GFN1-xTB (tight binding) gives ordered Ge0.3Si0.7 in R3m a calculated smallest direct gap of 1.019 eV. PBE0@PBE gives AgLiTaNbO6 in R3 (uniaxial [0001] strain of -2%) a calculated smallest direct gap of 5.027 eV. GGA-PBE gives Pb2HfZrO6 in P4mm (-1% biaxial strain in the (100) plane) a calculated smallest direct gap of 2.549 eV. PBE0@PBE predicts that ordered GaP0.5As0.5 in P3m1 has a calculated smallest direct gap of 2.294 eV. Measurements on GaP0.5As0.5 (alloy, F-43m) find a smallest direct gap of 2.04 eV (polycrystal, 1e+17 carriers per cm³, 300 K, electroreflectance). GGA-PBEsol predicts that ordered HfS0.4Se1.6 in P-3m1 has a calculated smallest direct gap of 1.118 eV. HSE06 hybrid DFT predicts that AuTlI4 in P21/c has a calculated smallest direct gap of 0.668 eV. PBE0@PBE predicts that ordered In0.5Ga0.25Al0.25P in I-4 (biaxially strained by -2% in the (100) plane) has a calculated smallest direct gap of 2.778 eV. GGA-PBEsol predicts that ZrSnSi2O8 in Pm has a calculated smallest direct gap of 3.323 eV. HSE06+D3(BJ) predicts that cuprite (Cu2O) has a calculated smallest direct gap of 2.061 eV. In the lab, it shows a band gap of 2.1 eV (cuprite). PBE+D3 gives rock-salt CdS in Fm-3m a calculated smallest direct gap of 1.707 eV. Experimentally, CdS (hexagonal, P63mc) has a band gap of 2.42 eV. HSE06@PBE gives RbLaSn2O6 in P4/mmm (biaxially strained by +1.5% in the (100) plane) a calculated smallest direct gap of 3.207 eV. optB88-vdW predicts that LiBiZr2Se6 in Pmm2 has a calculated smallest direct gap of 0.924 eV. HSE06@PBE predicts that CsSi in I41/acd has a calculated smallest direct gap of 1.631 eV. PBE0 gives Cs2PbSe3 in C2/m (on the lattice of Cs2SnSe3) a calculated smallest direct gap of 2.550 eV. HSE06@PBE predicts that SbBN2 in P-3m1 has a calculated smallest direct gap of 2.948 eV. GW (G0W0 from PBE) predicts that ordered Sn0.5Ge0.5S0.25Se0.75 in Pm (strained +5.4% in shear between [010] and [001]) has a calculated smallest direct gap of 1.181 eV. B3LYP predicts that MgY2GeO6 in P4/mmm has a calculated smallest direct gap of 4.959 eV. HSEsol predicts that ScAl3C3 in P63/mmc ((0001) in-plane biaxial strain of +2.25%, no out-of-plane cell relaxation) has a calculated smallest direct gap of 2.261 eV. HSE06@PBE gives AlSbO4 in P3121 (lattice parameters set to AlAsO4 values) a calculated smallest direct gap of 4.399 eV. GGA-PBE gives Zn2GeSiN4 in P21 (-0.5% biaxial strain in the (001) plane) a calculated smallest direct gap of 2.614 eV. GGA-PBEsol predicts that ZrO2 in P42/nmc has a calculated smallest direct gap of 4.104 eV. When ZrO2 (tetragonal, P42/nmc) is measured, the smallest direct gap is 5.87 eV (film, nanostructure, 5 nm layers in Al2O3 nanolaminate, Al2O3 absorption subtracted, optical transmission and reflection). GGA-PBE gives Li3CaMnAs3 in R-3 a calculated smallest direct gap of 0.444 eV. PBE0@PBE gives Zr2As3PS12 in Pm (strained +0.75% in shear between [001] and [010]) a calculated smallest direct gap of 2.681 eV. HSE06@PBE predicts that Li6MoO6 in R-3 has a calculated smallest direct gap of 4.323 eV. DFT-LDA predicts that PbSnO2 in R3m (biaxially strained by -3% in the (0001) plane) has a calculated smallest direct gap of 1.218 eV. GGA-PBEsol gives LiNbO3 in Pna21 (biaxially strained by +2.4% in the (001) plane) a calculated smallest direct gap of 2.873 eV. Experimentally, unstrained LiNbO3 (R3c) has a smallest direct gap of 4.0 eV (single crystal, 298 K, direct transition). GW (G0W0 from PBE) predicts that diamond cubic Si in Fd-3m has a calculated smallest direct gap of 3.180 eV. Experiment gives it a smallest direct gap of 3.4 eV (diamond, approximate). r2SCAN meta-GGA predicts that Bi3SbTe6 in R3m has a calculated smallest direct gap of 0.557 eV. GW (G0W0 from PBE) predicts that t-HfO2 (uniaxial [001] strain of +2%) has a calculated smallest direct gap of 6.261 eV. Experimentally, unstrained HfO2 (monoclinic, P21/c) has a smallest direct gap of 5.61 eV (powder, 300 K, diffuse reflectance). r²SCAN+rVV10 gives W3MoSe8 in Imm2 (+1% biaxial strain in the (001) plane) a calculated smallest direct gap of 1.333 eV. HSEsol gives YScAl2N4 in P2/m (biaxially strained by -1.5% in the (001) plane) a calculated smallest direct gap of 1.553 eV. GGA-PBE predicts that ordered Zr0.5Ti0.5O2 in Cmmm (biaxially strained by +1% in the (001) plane) has a calculated smallest direct gap of 2.185 eV. Experimentally, unstrained Zr0.5Ti0.5O2 (alloy, Pbcn) has a band gap of 3.65 eV (diffuse reflectance at room temperature).